Computed values

Formula  Symmetry  System  Theory  Remark  Result  experiment
Ge1 Pd2 Si1  P21, monoclinic  -  DFT (PBE)  doubtful: the cell and its end members may not have kept one structure  ΔH_mix relative to PdSi (P213) and PdGe (P213) -8.323 meV/atom  -
C14 zirconium dialuminide  P63/mmc, hexagonal  -  MS2  -  density of electronic states g(E) within roughly 0.4 eV on either side of the Fermi level 0.347 states/eV per atom  -
B2 Nb3  P4/mbm, tetragonal  (100) face, 9.2 Å thin film  DFT-LDA  -  vacuum work function 4.2 eV  B2 Nb3 (P4/mbm): work function 3.35 eV (extrapolated to 0 K from linear high-temperature dependence)
Ge2 Pd1 Pt1  Pmn21, orthorhombic  -  DFT (PBE)  -  density of electronic states g(E) within roughly 0.2 eV on either side of the Fermi level 0.256 states/eV per atom  -
1T-hafnium(IV) sulfide  -  Lu substitutional on Hf, +3% (0001) epitaxial strain, dopant fraction 1/9  r²SCAN+rVV10  doubtful  M_tot per cell 0.006 Bohr magnetons; highest spin moment of any atom 0.000 Bohr magnetons  -
Pd (palladium)  -  -  PET-MAD-S 1.6 (machine-learned potential)  -  shear modulus (VRH average) 39.28 GPa; Young's modulus (Voigt–Reuss–Hill average) 109.6 GPa; C11 199.1 GPa; C12 161.7 GPa; C44 64.26 GPa; Poisson's ratio νH in the Hill approximation 0.395  shear modulus 44.1 GPa (polycrystal, 293 K), Young's modulus 123 GPa (polycrystal, 293 K), C11 227.1 GPa (cubic, single crystal), C12 176 GPa (single crystal, 300 K), C44 71.73 GPa (fcc, single crystal, 300 K, adiabatic), Poisson's ratio 0.375
Hf1 N2 Ti1  C2/m, monoclinic  (010) face, 9.3 Å thin film  PET-OMAD-S (machine-learned potential)  -  surface formation energy 2.8 J/m²  -
SrLa  P-6m2  (11-20) surface, 5.8 Å film  DFT (PBEsol)  -  density of electronic states g(E) within roughly 0.2 eV on either side of the Fermi level 1.675 states/eV per atom  -
C1 Hf1 N1 Nb1  R3m, rhombohedral  neutral C-on-N antisite defect, 28-atom cell, chemical potentials of the pure elements  DFT (PBEsol)  -  E_form 1.5 eV  -
IrCo3GeSi3  R3  neutral Si-on-Ir antisite, 32-atom cell, from the pure elements  DFT-LDA  doubtful: it includes the strain energy of another functional's geometry  E_form 3.0 eV  -
MgZn  C2/m  (001) surface, 13.8 Å film  DFT (PBE)  -  calculated E_gap 0.0 eV  bulk MgZn (oP4 (AuCd type), Pmma): band gap 0 eV (a metal, no gap)
WMo  Cmmm  (010) surface, 13.5 Å film  DFT (PBE)  -  density of electronic states g(E) within roughly 0.2 eV on either side of the Fermi level 0.703 states/eV per atom  -